According to r²SCAN+rVV10, Ag3PtSbTe4 (P21) (no spin) has a volume per atom of 25.0 Å3/atom. According to HSE06, ScBeCF (P63mc) has a calculated lowest direct bandgap of 3.99 eV. At the r2SCAN level, ScAl2N3 (P3m1, No. 156) shows a volume per atom of 10.8 Å3/atom. According to r²SCAN+rVV10, ZnSnWSe5 (P1, No. 1) has a theoretical density of 6.68 g/cm3, an energy relative to the most stable decomposition products of 36 meV per atom, a cohesive energy per atom of 3.95 eV/atom and a DOS(E_F) of 0.10 per eV per atom. According to r2SCAN, Zr2IrSn (Fm-3m) has a theoretical density of 10.23 g/cm3, an energy relative to the most stable decomposition products of 414 meV per atom, a cohesive energy per atom of 5.83 eV/atom and a DOS(E_F) of 1.22 per eV per atom. According to r2SCAN, Lu2Zn2O5 (Pc) has a net magnetization of 0.00 μB/atom. According to r²SCAN+rVV10, PtIn2GeS5 (P-1) has an E_f of -0.65 eV/atom. Experiment gives VMoO5 (P4/n) a volume of 13.30 Å³/atom (diffraction). According to r²SCAN+rVV10, VMoO5 (Pmn2_1, No. 31) has a volume per atom of 12.8 Å3/atom. According to r²SCAN+DMFT at 600 K with a fixed double counting, paramagnetic, YFe4Al8 (I4/mmm, No. 139) (double counting: fixed, bands: r2scan, kelvin: 600) has an E_g (DMFT, paramagnetic) of 0.0 eV, a largest long-lived local moment of the paramagnet along a single axis from dynamical mean-field theory of 0.93 μ_B and a largest instantaneous local magnetic moment along one axis from DMFT of 1.88 μ_B. According to r²SCAN+rVV10, SnSi2O5 (Pna21) has a theoretical density of 3.81 g/cm3, an energy relative to the most stable decomposition products of 56 meV per atom and a cohesive energy per atom of 6.02 eV/atom. At the r2SCAN level, TiV4CrGa2 (R3m, No. 160) shows a largest atom-resolved magnetic moment of 3.00 μ_B and a magnetisation μ_0M of 0.00 T. According to r2SCAN, NbWCo2 (Cmmm, No. 65) has a volume per atom of 13.8 Å3/atom. According to r2SCAN, Mg2Ni5Mn4Al2Ge5O24 (P1, No. 1) has a volume per atom of 10.3 Å3/atom. According to r2SCAN, Ag3ScGeO5 (P-1, No. 2) has a net magnetization of 0.00 μB/atom. According to r2SCAN, KNiP2O7 (P2_1/c, No. 14) has a theoretical density of 3.26 g/cm3, an energy relative to the most stable decomposition products of 21 meV per atom and a cohesive energy per atom of 5.02 eV/atom. According to r²SCAN+U, BiFe2TaO8 (Imm2, No. 44) has a volume per atom of 11.7 Å3/atom. According to r²SCAN+U+rVV10, Ni2SnO5 (P2/c) has an E_f of -1.22 eV/atom. At the PBEsol level, the (031) surface of CoSi2P3 (Imm2) (no spin) shows a specific surface energy of 0.80 J/m². At the r2SCAN level, TaPt2 (Cmcm) shows an E_f of -0.68 eV/atom. At the r2SCAN level, FeAlB (Cmcm, No. 63) shows a volume per atom of 10.1 Å3/atom. According to r²SCAN+U, Y8Ti5Tc3O28 (R-3m) has an E_f of -3.36 eV/atom. At the r2SCAN level, Lu2MoO5 (C2/m, No. 12) shows a volume per atom of 12.7 Å3/atom. According to r²SCAN+rVV10, Sc2TeO6 (P42/mnm) (no spin) has a theoretical density of 4.94 g/cm3 and a cohesive energy per atom of 5.87 eV/atom. At the r²SCAN+rVV10 level, MoPt3P5 (Pca2_1, No. 29) shows an E_f of -0.59 eV/atom. At the r²SCAN+rVV10 level, Zn2InCrS5 (P3m1) shows an E_f of -0.91 eV/atom. At the r²SCAN+U level, LiBeTiF7 (Cm) shows a volume per atom of 13.3 Å3/atom. When Al2Ge2O7 (C2/c) is measured, the volume is 11.39 Å³/atom (diffraction). According to r2SCAN, Al2Ge2O7 (C2/c, No. 15) has a volume per atom of 11.5 Å3/atom. According to r2SCAN, InThMo2N5 (P2_1/m, No. 11) has a volume per atom of 15.4 Å3/atom. According to r2SCAN, Zr2Zn2Sn (C2/m) has a theoretical density of 7.38 g/cm3, an energy relative to the most stable decomposition products of 55 meV per atom, a cohesive energy per atom of 3.95 eV/atom and a DOS(E_F) of 0.45 per eV per atom. According to r2SCAN, the Fe3Al2B2 (061) surface (Cmmm, No. 65) has a vacuum work function of 4.67 eV. According to PBEsol, the (201) surface of Cu2AuSn (Pmmn) has a specific surface energy of 0.84 J/m². According to diffusion Monte Carlo on cohesion (with LDA's fixed nodes, against r²SCAN), CaTe (P6_3/mmc, No. 194) has a ΔE_coh (DMC − DFT) of -0.01 eV/atom.